First-principles data

Formula; Symmetry; Functional; Result; measured
Rh2Ge; Pnma; DFT (r2SCAN); cell volume per atom 13.9 Å³ per atom; volume 13.73 Å³/atom (diffraction)
O6Sc3Y; Ia-3; r2SCANh; magnetic moment 0.00 μ_B/atom; -
ordered Zr0.75Ti0.25SnO3; Pm; mBJ; calculated mBJ band gap 2.54 eV; -
Sr2FeO4; I4/mmm; DFT (r2SCAN); "D_calc 5.37 g/cm³; energy above the lowest-energy combination of other phases -22 meV per atom; cohesive energy per atom 5.33 eV/atom; D(E_F) 0.11 per eV per atom"; -